cubic perovskite lead metastannate by DFT-PBE → electron band mass 0.20 m_e
TaNbO5 (Pm, #6), -2.25% uniaxial strain parallel to [100] by GLLB-SC (remark: doubtful) → electron band mass 0.71 m_e
perovskite potassium trifluorozincate, -1.5% uniaxial strain parallel to [001] by DFT-PBE → electron band mass 0.44 m_e
GeO (germanium(II) oxide), two-dimensional crystal by DFT-r2SCAN → electron band mass 0.65 m_e
TaVO5 (Pm, #6), at the lattice parameters of TaNbO5 by DFT-PBE (remark: doubtful) → electron band mass 0.79 m_e
tetragonal strontium titanium oxide (I4/mcm, #140), -1.5% uniaxial strain parallel to [001] by DFT-PBEsol → electron band mass 0.56 m_e; vs lab value: unstrained SrTiO3 (I4/mcm): electron mass = 1.5 m_e (single crystal, quantum oscillations)
Sn3S2Se (C2/m, #12), +2% uniaxial strain parallel to [001] by rev-vdW-DF2 (remark: doubtful: the gap is so narrow that the bands may be inverted) → electron band mass 0.23 m_e
Ga3PAs2 (I-4m2, #119) by DFT-PBEsol → electron band mass 0.05 m_e
Ba3HfO5 (I4/mcm, #140) by DFT-PBE → electron band mass 0.40 m_e
ordered GaSe0.25S0.75 (P3m1, #156) by DFT-PBE → electron band mass 0.17 m_e
GaSe (gallium(II) selenide), two-dimensional crystal, at the lattice parameters of GaS by DFT-PBEsol → electron band mass 0.65 m_e
ordered Sn0.125Ge0.875Se (Cm, #8) by DFT (LDA) → electron band mass 0.20 m_e
Sn2GeSiN4 (Cm, #8) by DFT-PBEsol → electron band mass 0.29 m_e
MgSiO3 (magnesium metasilicate) (Pbcn, #60), ε_biax = -4.5% in the (010) plane by DFT (LDA) → electron band mass 0.45 m_e
LaYO3 (lanthanum yttriate) (P3m1, #156), (10-10) biaxial strain, ε_∥ = +4.5%, ε_⊥ = 0 by DFT-PBE → electron band mass 0.95 m_e
Sc2O2S (P63/mmc), +1% uniaxial strain along [1-100] by DFT-PBE → electron band mass 0.81 m_e
TlBr (thallous bromide) (F-43m, #216), at the lattice parameters of TlCl by revPBE → electron band mass 0.67 m_e; vs lab value: unstrained TlBr (Pm-3m): electron mass = 0.52 m_e (polaron mass, cyclotron resonance)
3C-carborundum by GFN1-xTB (tight binding) → electron band mass 0.43 m_e; vs lab value: electron mass = 0.32 m_e (3C, conductivity)
ordered CdI1.5Cl0.5 (R-3m, #166), ε_biax = +1.6% in the (0001) plane by r2SCAN+D3(BJ) → electron band mass 0.46 m_e
LaLuAl2O6 (R32, #155) by DFT-PBE → electron band mass 1.81 m_e
cubic perovskite calcium tin oxide (Pm-3m, #221) by mBJ → electron band mass 0.28 m_e
ordered W0.25Mo0.75S2 (P-6m2, #187), ε_biax = +2% in the (0001) plane by GFN1-xTB (tight binding) (remark: doubtful: it relaxed to a cell whose proportions differ from the given one's by over 8%) → electron band mass 0.81 m_e
K2TaNbO6 (P4mm) by DFT-PBE (remark: doubtful) → electron band mass 0.43 m_e
ordered Ge0.5Si2.5N4 (Pm, #6), ε_biax = -1% in the (010) plane by DFT-r2SCAN → electron band mass 0.47 m_e
YLuSi2O7 (C2, #5) by DFT-PBE → electron band mass 0.49 m_e
PbSi5C6 (P3m1) by GLLB-SC → electron band mass 0.53 m_e
ordered Ga0.5Al0.5As (Pmn2_1, #31) by DFT-PBE → electron band mass 0.06 m_e
GaAlP2 (Cm) by revPBE+D3 (remark: doubtful) → electron band mass 0.23 m_e
chalcopyrite zinc silicon diarsenide (I-42d, #122), ε_biax = -2% in the (100) plane by PBEsol+U → electron band mass 0.34 m_e
Ga4AlAs5 (I-4) by r2SCAN+rVV10 → electron band mass 0.07 m_e
kyanite (Al2SiO5), at a pressure of 4.5 GPa by PBEsol+D3 → electron band mass 0.41 m_e
GeBi3SbTe7 (P3m1, #156) by GLLB-SC → electron band mass 0.14 m_e